Simulation summary

ordered Si0.25Ge0.75C (Cm), substitutional Sb impurity at the Si site (Sb_Si), 16.7% Sb / PBEsol / calculated widest gap near the Fermi level 2.011 eV / calculated gap between filled and empty levels 0.000 eV
LiBa2AgP2 (P-6m2), Cd substituting for Li, 1 in 4 / r2SCAN / calculated widest gap near the Fermi level 0.399 eV / calculated gap between filled and empty levels 0.000 eV
SrPdF5 (C2/c), substitutional Ir impurity at the Pd site (Ir_Pd), 1 in 4 / HISS / calculated widest gap near the Fermi level 2.554 eV / calculated gap between filled and empty levels 2.554 eV / net spin moment of the cell 1 μB / largest spin moment on one atom 0.693 μB
AlN, substitutional Na impurity at the Al site (Na_Al), 1 in 24 / HSE06 / calculated widest gap near the Fermi level 3.704 eV / calculated gap between filled and empty levels 0.183 eV / net spin moment of the cell 2 μB / largest spin moment on one atom 0.474 μB [measured: undoped AlN (P63mc): band gap 6.0 eV (direct)]
ordered InP0.75Sb0.25 (P1), neutral missing In atom (v_In) (site 2 of 4), 32-atom cell / HSE06 / calculated widest gap near the Fermi level 0.624 eV / calculated gap between filled and empty levels 0.000 eV
GaAl2B2As5 (R3m) / HSE06 / calculated widest gap near the Fermi level 0.996 eV / calculated gap between filled and empty levels 0.996 eV
In5GaTeSe5 (P3m1), substitutional Al impurity at the Ga site (Al_Ga), 1 in 4 / r²SCAN+D3(BJ) / calculated widest gap near the Fermi level 0.645 eV / calculated gap between filled and empty levels 0.645 eV
Ti2PtNiSi2 (R3m), neutral Ti vacancy (10-fold site), 24-atom cell / HSE06 / calculated widest gap near the Fermi level 0.456 eV / calculated gap between filled and empty levels 0.456 eV
H2MnAsO5 (C2/c), neutral missing H atom (v_H), 36-atom cell / HSE06 (remark: not the ground state) / calculated widest gap near the Fermi level 2.971 eV / calculated gap between filled and empty levels 2.971 eV / net spin moment of the cell 15 μB / largest spin moment on one atom 3.468 μB
ZnO (I4cm) / AM05+U / calculated widest gap near the Fermi level 1.825 eV / calculated gap between filled and empty levels 1.825 eV [measured: ZnO (phase not stated): band gap 3.25 eV (host of activated phosphor)]
orthorhombic Sb2S3, substitutional Cu impurity at the Sb site (Cu_Sb) (5-fold site), 1 in 16 / r²SCAN50 (remark: doubtful: the moment doesn't fit the electron count, so bands are partly filled on this k-mesh) / calculated widest gap near the Fermi level 2.272 eV / calculated gap between filled and empty levels 0.000 eV / net spin moment of the cell 1 μB / largest spin moment on one atom 0.753 μB [measured: undoped Sb2S3 (orthorhombic layered stibnite, Pnma): band gap 1.73 eV (single crystal, UV-visible absorption)]
Cs2TlTiCl6 (R-3) / r²SCAN+rVV10 (remark: doubtful: the run may have ended in a false, metastable or unconverged electronic or spin state) / calculated widest gap near the Fermi level 2.155 eV / calculated gap between filled and empty levels 0.000 eV
cubic SrTiO3 (Pm-3m), Se substituting for O, 1 in 24 / LDA (remark: doubtful: the cell's symmetry or starting geometry may have kept it from a lower structure) / calculated widest gap near the Fermi level 1.144 eV / calculated gap between filled and empty levels 1.144 eV [measured: undoped SrTiO3 (perovskite, Pm-3m): band gap 3.3 eV]
ScAgH4Cr2O10 (P-1), Nb substituting for Cr, 1 in 6 / DSH (remark: doubtful) / calculated widest gap near the Fermi level 2.951 eV
MgZn5S3Te3 (P3m1) / HSE06 / calculated widest gap near the Fermi level 1.138 eV / calculated gap between filled and empty levels 1.138 eV
cubic CdS (F-43m), substitutional Ca impurity at the Cd site (Ca_Cd), 1 in 16 / r²SCAN-L / calculated widest gap near the Fermi level 1.476 eV / calculated gap between filled and empty levels 1.476 eV [measured: undoped CdS (zincblende, F-43m): band gap 2.4 eV (300 K, direct)]